Computed values

DFT (r2SCAN) predicts that a thin (111)-oriented layer of Hf3Si (thickness t ≈ 7 Å) has a work function of 4.09 eV.

HSE06+D3(BJ) gives neutral interstitial F (F_i) in TaSn2Pt2Se10 (P-3m1, #164) (supercell size: 45 atoms, reference: pure elements) (remark: doubtful: it includes the strain energy of another functional's geometry) a defect formation energy of -2.98 eV.

DFT (PBEsol) gives a thin (001)-oriented layer of IrRh2 (thickness ≈ 11 Å, Ni substituted for the outermost Ir) a density of states within about 0.2 eV of the Fermi level of 1.490 states/eV per atom.

DFT (r2SCAN) predicts that a substitutional Se impurity at the P site (SeP) (site 2 of 3) in Ga4NP3 (R3m, #160) (1/12 substitution) has a lattice constant a of 3.731 Å, a lattice constant c of 36.49 Å, a mean distance from the doped site to its 4 nearest neighbours of 2.485 Å and a change in volume per atom of 1.875 %.

DFT (PBEsol) predicts that a substitutional Nb impurity at the vanadium site (Nb_V) in V2Fe3Si (P6_3/mmc, #194) (1/12 substitution) has a density of states within about 0.4 eV of the Fermi level of 1.155 states/eV per atom, a spin polarisation near the Fermi level of -0.26 %, a net spin moment of the cell of 26.91 μB and a largest spin moment on one atom of 1.417 μB.

DFT (r2SCAN) predicts that CdSnS2 (P6_3mc, #186) has an energy of formation of -0.54 eV per atom.

DFT (r2SCAN) gives ordered Ga0.5Al0.5P0.5Sb0.5 (P-4m2, #115) a lattice constant a of 4.103 Å and a lattice constant c of 11.64 Å.

HSE06+D3(BJ) predicts that Bi3SbSe4Cl4 (Cm) has a bulk modulus of 24 GPa.

HSE12s predicts that the HCdOF(010) surface (Pmn2_1, #31) (slab thickness = 11.0 Å) has an electron affinity of 4.01 eV.

r²SCAN-L predicts that a substitutional Y impurity at the Sb site (YSb) (site 1 of 2) in GeSb2Te4 (R3m, #160) (1/8 substitution) has a calculated widest gap near the Fermi level of 0.365 eV and a calculated gap between filled and empty levels of 0.365 eV.

MACE-MPA-0 (machine-learned potential) predicts that a neutral missing Sn atom (VSn) (site 1 of 2) in Pt12GaSn3 (P4/mmm, #123) (supercell size: 32 atoms, reference: pure elements) has a defect formation energy of 2.50 eV.

DFT (r2SCAN) predicts that NbPt12Zn3 (P4/mmm) has a lattice constant a of 3.924 Å and a lattice constant c of 15.58 Å.

WC predicts that Sr4AuGa (P4/mmm) (remark: doubtful: it includes the strain energy of another functional's geometry) has an energy of formation of -0.43 eV per atom.

DFT (PBEsol) predicts that Mn4Rh8AlSi3 (Pm-3m, #221) has a density of states within about 0.4 eV of the Fermi level of 0.424 states/eV per atom, a spin polarisation near the Fermi level of 7.92 %, a largest spin moment on one atom of 3.608 μB, a magnetocrystalline anisotropy (positive for an easy axis) of 0.000 meV/atom, a magnetocrystalline anisotropy per volume (positive for an easy axis) of 0.000 MJ/m³ and an orbital moment of the most magnetic element of 0.020 μB.

DFT (r2SCAN) gives KBaBi (P63/mmc) a hole mass (harmonic mean over directions) of 0.131 m_e.

DFT (r2SCAN) predicts that the ordered Zr0.5Ti0.5O2(110) surface (I4_1md, #109) (slab thickness = 7.1 Å) has a calculated smallest direct gap of 3.039 eV. When bulk Zr0.5Ti0.5O2 (alloy, Pbcn) is measured, the band gap is 3.65 eV (diffuse reflectance at room temperature).

DFT (r2SCAN) predicts that a neutral missing In atom (VIn) in Pt2CuIn (I4/mmm, #139) (32 atoms per supercell) has a density of states within about 0.4 eV of the Fermi level of 0.324 states/eV per atom.

DFT (r2SCAN) gives LaWN2 (C2/m, #12) a density of states within about 0.4 eV of the Fermi level of 0.324 states/eV per atom, a shear modulus (Hill average) of 125.0 GPa, a Young's modulus (Hill average) of 310.0 GPa, a Poisson's ratio (Hill average) of 0.240, a longitudinal speed of sound in a polycrystal of 6.019 km/s and a transverse speed of sound in a polycrystal of 3.519 km/s.

DFT (r2SCAN) predicts that a thin (100)-oriented layer of CaNiCN (~9 Å thick, indexed on the ordered crystal's axes) has a work function of 2.88 eV.

optB88-vdW predicts that La4RuGa2 (P1, #1) has a density of states within about 0.4 eV of the Fermi level of 0.843 states/eV per atom.

DFT (PBEsol) predicts that the (100) surface of CdHg2S3 (Imm2) (6.2 Å film) has an ionization potential of 5.63 eV.

MACE-MPA-0 (machine-learned potential) predicts that a substitutional As impurity at the Si site (AsSi) (6-fold site) in Zr10Si7 (P-31m, #162) (1/21 substitution) has a substitution energy of -0.91 eV.

DFT (PBEsol) predicts that CoAgAl (I4mm, #107) has an elastic Debye temperature of 397.6 K.

DFT (r2SCAN) predicts that a substitutional Au impurity at the Ru site (AuRu) in RuIr2Cu2Al4 (C2, #5) (1/4 substitution) has a lattice constant a of 5.667 Å, a lattice constant b of 5.681 Å, a lattice constant c of 9.274 Å, a mean distance from the doped site to its 8 nearest neighbours of 2.610 Å and a change in volume per atom of 0.771 %.

PBEsol+D3(BJ) predicts that montroydite (HgO) (remark: doubtful: it includes the strain energy of another functional's geometry) has an energy of formation of -0.37 eV per atom. In experiments on HgO (Pnma), the formation enthalpy is -21.4 kcal/mol, or -0.464 eV/atom (298 K).

DFT (r2SCAN) gives the CsPrS2(11-20) surface (R-3m, #166) (slab thickness = 4.2 Å) a largest spin moment on one atom of 1.875 μB.

DFT (PBEsol) predicts that CdSnZn2Te4 (I-4, #82) has a volume of 33.1 Å³ per atom.

PET-MAD-S 1.6 (machine-learned potential) gives Ga3Al2P4Sb (Cm) a volume of 21.9 Å³ per atom.

r²SCAN+D3(BJ)-ATM gives a substitutional Br impurity at the S site (BrS) (site 5 of 6) in anorpiment (As2S3) (1/24 substitution) a net spin moment of the cell of 1 μB and a largest spin moment on one atom of 0.289 μB.

DFT (r2SCAN) predicts that a substitutional S impurity at the F site (SF) (site 1 of 3) in CaTiF5 (C2/c, #15) (1/20 substitution) has a lattice constant a of 9.128 Å, a lattice constant b of 6.549 Å, a lattice constant c of 8.043 Å, a mean distance from the doped site to its 2 nearest neighbours of 2.281 Å and a change in volume per atom of 3.232 %.

hybrid DFT (HSE06) gives ordered Si0.5Ge0.25Sn0.25 (P2/m, #10) a calculated band gap of 0.26 eV.

optB88-vdW predicts that the BaCrO4(001) surface (Cmcm, #63) (slab thickness = 11.9 Å) has an electron affinity of 4.17 eV.